Calculated properties

Q: What does HSE give for the (0001) surface of Li2ZnSi in P63/mmc (4.1 Å film)?
A: The computed band-gap energy is 0.4 eV.

Task: estimate the r²SCAN result for the (010) surface plane of HfPtSi2 in Pmn2_1 (17.1 Å thick film).
Answer: computed band-gap energy 0.0 eV

Task: estimate the HSE result for the (10-10) surface plane of CaMgIn in P-62m (20.7 Å thick film).
Answer: computed band-gap energy 0.0 eV

Q: What does HSE12s give for the (100) surface plane of Ir3Co in Imm2 (6.7 Å thick film)?
A: The computed band-gap energy is 0.0 eV.

Q: What does GGA-PBEsol give for Y2ZnSn in P2_1/m?
A: The computed band-gap energy is 0.0 eV.

Q: What does vdW-DF-cx give for PdNiCu in I4mm?
A: The computed band-gap energy is 0.0 eV.

Q: What does r²SCAN give for the (010) surface plane of ScBi2S4Cl in C2/m (5.9 Å thick film)?
A: The computed band-gap energy is 1.1 eV.

Q: What does AM05 give for Ga4Al4As6BiSb in Pm?
A: The computed band-gap energy is 0.0 eV.

Task: estimate the WC result for MgCdZn3Te5 in Cm.
Answer: computed band-gap energy 1.3 eV

Q: What does HISS give for the (100) surface plane of ScGa in Cmcm (4.0 Å thick film)?
A: The computed band-gap energy is 0.0 eV.

Task: estimate the HSE result for the (010) surface plane of CdSn5Se6 in C2/m (6.3 Å thick film).
Answer: computed band-gap energy 0.0 eV

Task: estimate the HSE result for the (11-20) surface plane of LiGeBiTe3 in P3m1 (6.4 Å thick film).
Answer: computed band-gap energy 1.0 eV

Task: estimate the r²SCAN result for a (111) film of PdIn2 (ca. 7 Å thick, outermost indium exchanged for cadmium).
Answer: computed band-gap energy 0.0 eV

Task: estimate the MGGAC result for HfFeRhAl in F-43m.
Answer: computed band-gap energy 0.6 eV

Task: estimate the HSE result for MgGa5 in C2/m.
Answer: computed band-gap energy 0.0 eV

Q: What does DFT-LDA give for SrCaAuAl in Amm2?
A: The computed band-gap energy is 0.0 eV.

Task: estimate the HSE result for a (110) film of MgYPt2 (thickness ≈ 7 Å).
Answer: computed band-gap energy 0.0 eV

Q: What does DFT-LDA give for the (100) surface plane of PbFCl-type CeOCl (6.0 Å thick film)?
A: The computed band-gap energy is 0.0 eV.
Experiment gives bulk CeOCl (P4/nmm) a band gap of 3.05 eV (optical).

Task: estimate the r²SCAN result for MgHgSe2 in Pmn2_1.
Answer: computed band-gap energy 0.9 eV

Q: What does TM give for the (100) surface of MgHg2Te3 in Cmc21 (13.7 Å film)?
A: The computed band-gap energy is 1.3 eV.

Q: What does GGA-PBEsol give for the (100) surface of BaCaZnP2 in Cmc21 (8.3 Å film)?
A: The computed band-gap energy is 0.9 eV.

Task: estimate the r2SCAN-L result for In2AlN3 in I-4m2.
Answer: computed band-gap energy 0.7 eV

Q: What does HSE give for the (010) surface plane of LaYIrGa in Amm2 (10.4 Å thick film)?
A: The computed band-gap energy is 0.0 eV.

Task: estimate the HSE result for the (100) surface plane of GaS in Pnnm (10.4 Å thick film).
Answer: computed band-gap energy 2.3 eV
Experimentally, bulk GaS (2H beta layered hexagonal, P63/mmc) has a band gap of 2.58 eV (300 K, optical absorption).

Task: estimate the HSEsol result for the (110) surface of CaYPt2 in Fm-3m (9.7 Å film).
Answer: computed band-gap energy 0.0 eV

Task: estimate the r²SCAN result for a (10-10) film of Nb2IrAl3 (approximately 9 Å thick, indexed in the ordered unit cell, with Ga on the outermost Al sites).
Answer: computed band-gap energy 0.0 eV

Task: estimate the HSE result for SrCaInN in Cmcm.
Answer: computed band-gap energy 0.0 eV

Q: What does GGA-PBEsol give for the (100) surface plane of Cu2SiSe3 in Imm2 (11.7 Å thick film)?
A: The computed band-gap energy is 0.3 eV.

Q: What does HSE06@PBE give for a sheet of WMoSSe3 in Pm (1 layer)?
A: The computed band-gap energy is 2.0 eV.

Task: estimate the HSE result for a (101) film of LaOBr (ca. 14 Å thick, outermost lanthanum exchanged for bismuth).
Answer: computed band-gap energy 3.5 eV

Q: What does r²SCAN give for the (100) surface plane of Ni2GaGe2 in Pmmn (4.0 Å thick film)?
A: The computed band-gap energy is 0.0 eV.

Q: What does GGA-PBEsol give for the (10-10) surface plane of CsH in P6_3/mmc (18.6 Å thick film)?
A: The computed band-gap energy is 1.5 eV.
As measured, CsH (Fm-3m) has a band gap of 4.4 eV (at zero pressure).